Calculated properties

With DFT (r2SCAN), we obtain for BaAgIn2Ge (space group Imm2) an atomic volume of 26.3 Å³/atom. With DFT (r2SCAN), we obtain for copper nickel selenide (Cu₃NiSe₄) (space group No. 121) an atomic volume of 19.9 Å³/atom. With DFT (r2SCAN), we obtain for nickel rhodium germanide (Ni₂RhGe) (space group No. 69) an atomic volume of 12.1 Å³/atom. Measurements on C8H8Cl2N4Pd (P-1) find a volume of 11.57 Å³/atom (150 K, diffraction). With r2SCAN+rVV10, we obtain for C8H8Cl2N4Pd (space group P-1) an atomic volume of 11.2 Å³/atom. With DFT (r2SCAN), we obtain for ordered W₀.₂₅Mo₀.₇₅ (space group No. 8) an atomic volume of 15.7 Å³/atom. With r2SCAN+rVV10, we obtain for potassium chromium sulfide (K₂CrS₃) (space group No. 15) an atomic volume of 24.9 Å³/atom. Calculations on the Zr-Ni-Zn compound ZrNi₂Zn₃ (space group No. 191) with DFT (r2SCAN) yield an atomic volume of 14.0 Å³/atom. Calculations on silver zirconium chloride (Ag₃ZrCl₇) (space group No. 8) with r2SCAN+rVV10 yield an atomic volume of 25.7 Å³/atom. With DFT (r2SCAN), we obtain for the Sc-Ni-Pt compound Sc₅NiPt₄ (space group No. 123) an atomic volume of 17.3 Å³/atom. With DFT (r2SCAN), we obtain for strontium gadolinium palladium oxide (SrGd₂PdO₅) (space group No. 127) an atomic volume of 13.8 Å³/atom. Calculations on lithium rhodium oxide (Li₇RhO₆) (space group No. 146) with DFT (r2SCAN) yield an atomic volume of 8.8 Å³/atom. Calculations on KCN (space group No. 9) with DFT (r2SCAN) yield an atomic volume of 22.5 Å³/atom. In the lab, Ag3CrO4Cl (P4/nmm) shows a volume of 16.10 Å³/atom (293 K, diffraction). Calculations on Ag₃CrO₄Cl (space group No. 129) with DFT (r2SCAN) yield an atomic volume of 15.8 Å³/atom. Calculations on niobium tin boride (Nb₂SnB) (space group No. 194) with DFT (r2SCAN) yield an atomic volume of 16.4 Å³/atom. With r2SCAN+rVV10, we obtain for thorium technetium iodide (ThTcI) (space group No. 166) an atomic volume of 30.4 Å³/atom. With r2SCAN+rVV10, we obtain for barium copper antimonide (BaCu₂Sb₃) (space group No. 139) an atomic volume of 24.6 Å³/atom.